We ran PBE0@PBE on B1 CsF and found that its calculated smallest direct gap is 8.476 eV.
We ran PBE0@PBE on tetragonal K5SrCaP3 (I-4m2, #119) and found that its calculated smallest direct gap is 1.681 eV.
When monoclinic AlGaO3 is calculated with PBEsol, the calculated smallest direct gap is 3.514 eV. When AlGaO3 (alloy, R-3c) is measured, the band gap is 6.45 eV (film, XPS energy-loss onset).
When rhombohedral Ga5PAs4 (R3m, #160) is calculated with r2SCAN, the calculated smallest direct gap is 1.130 eV. Experiment gives Ga5PAs4 (alloy, F-43m) a band gap of 1.62 eV (300 K).